According to HSE06, half-Heusler HfPtGe has a computed E_gap of 1.5 eV. At the HSE06 level, Cu2CdSnS2Te2 (space group Fmm2, #42) (pressurized to 2 GPa) shows a computed E_gap of 0.6 eV. At the r2SCAN level, Mg8Cu2AlZn (space group P422, #89) (uniaxial strain ε = +0.5% along [001]) shows a strain averaged over the two transverse directions of -0.112 %. At the PBEsol level, La4Ti2MgZnN2 (space group I4/mmm, #139) shows a computed E_gap of 0.0 eV. At the r2SCAN level, SrCa2Al2As4 (space group C2/m) (remark: doubtful) shows a mh* (harmonic average over directions) of 0.573 m0. At the r2SCAN level, Au7Sn (space group Fm-3m, #225) shows a computed E_gap of 0.0 eV. According to HSE06, Fe3Co4Ge (space group P4/mmm, #123) (pressurized to 4 GPa) has a cell volume per atom of 12 Å³/atom. At the PBEsol level, CsRb2KH4 (space group P4/mmm, #123) (-4.5% (001) biaxial strain) shows a cell volume per atom of 25 Å³/atom. According to PET-OMAD-S (machine-learned potential), MgZn3Se2Te2 (space group Cm) has a G_Hill of 20.10 GPa, an aggregate Young's modulus Y (VRH) of 53.15 GPa, a Voigt-Reuss-Hill Poisson ratio ν_VRH of 0.322, a longitudinal sound speed in the polycrystalline material of 3.904 km/s, a polycrystalline shear wave velocity of 2.001 km/s and a Debye temperature (elastic) of 224.7 K. In experiments on In2S3 (I41/amd), the formation enthalpy is -356 kJ/mol. At the r2SCAN level, ε-indium(III) sulfide shows a formation energy from the elements of -0.8 eV/atom. According to HSE06, BaTa2As2O11 (space group R-3m) has a computed E_gap of 4.4 eV. According to r2SCAN, Sc6NiRu2Ir3 (space group C2/m, #12) has an average distance between Ru and its 8 nearest neighbours of 2.764 Å and an average distance between Ni and its 8 nearest neighbours of 2.773 Å. At the r2SCAN level, Al4PAs3 (space group I-42m) shows a computed E_gap of 1.7 eV. According to r2SCAN, Cs2MoCl4Br2 (space group I4/mmm, #139) has a lowest ω_opt(Γ) (< 0 if imaginary) of 37.05 1/cm. According to r2SCAN, KRbO2 (space group Imm2) has a formation energy from the elements of -1.2 eV/atom. According to sX-LDA, HfZrPtSe6 (space group P3m1, #156) (+1% (0001) biaxial strain) has a cell volume per atom of 23 Å³/atom. At the evGW0@r²SCAN level, HgTl2PbBr4 (space group C2/m, #12) shows a computed direct gap Eg,dir of 3.615 eV. According to HSE06, HfZrSbP (space group R3m, #160) has a computed E_gap of 0.0 eV. According to SevenNet-l3i5 (machine-learned potential), CrAu3 (space group Pm-3m, #221) has a formation energy from the elements of 0.1 eV/atom. At the AM05 level, Hf3ZrCN3 (space group Pm-3m) shows a formation energy from the elements of -1.8 eV/atom. At the r2SCAN level, Sn6S5Se (space group C2/m, #12) (with the lattice vectors of Pb6S5Se) shows a computed E_gap of 0.0 eV. According to r2SCAN, SrO3 (space group Aea2, #41) (sheared by +4.5% between the [100] and [010] axes) (remark: without LO-TO splitting) has a highest optical phonon frequency at Γ of 918 1/cm. Measurements on GaSe (R3m) find a band gap of 2.0 eV. At the HSE06+D3 level, gamma-gallium selenide (space group R3m, #160) shows a computed direct gap Eg,dir of 1.914 eV. At the PBEsol level, MgHg3ZnTe5 (space group R3m, #160) (pressurized to 4.5 GPa) (remark: without LO-TO splitting) shows a highest optical phonon frequency at Γ of 299 1/cm.